First-principles data

When CaAg (Cmcm) is measured, the volume is 27.05 Å³/atom (diffraction). Calculations on CaAg in R-3m with PET-OMat-S (machine-learned potential) yield a volume per atom of 25.8 Å³ per atom.

Calculations on LuZrAu4 in C2/m with SevenNet-l3i5 (machine-learned potential) yield an E_f of -0.74 eV/atom.

With PBE+D3(BJ), we obtain for the ordered In0.5Ga0.5P (1 0 0) surface in Pmn21 (8.0 Å film) a specific surface energy of 0.86 J m-2.

Calculations on a two-dimensional crystal of Ta2SiS2 in R-3m (2 layers) with PBE yield a theoretical band gap of 0.00 eV.

Calculations on ordered La3In4I0.5Cl0.5 in I4/m with LDA yield a N(E) within ~0.4 eV of E_F of 0.442 states/eV per atom.

Calculations on a neutral O vacancy (site 3 of 4) in YScSi2O7 in C2 (33-atom cell, from the pure elements) with LDA yield an E_f of 6.08 eV.

Calculations on a neutral N monovacancy (next to 3 W and 2 Zr) in ZrWN2 in P-6m2 (32-atom cell, from the pure elements) with r2SCAN (remark: doubtful: it includes the strain energy of another functional's geometry) yield an E_f of 1.41 eV.

Calculations on SnGeO4 in P-421m with rigid-ion Morse (force field) yield a volume per atom of 10.6 Å³ per atom.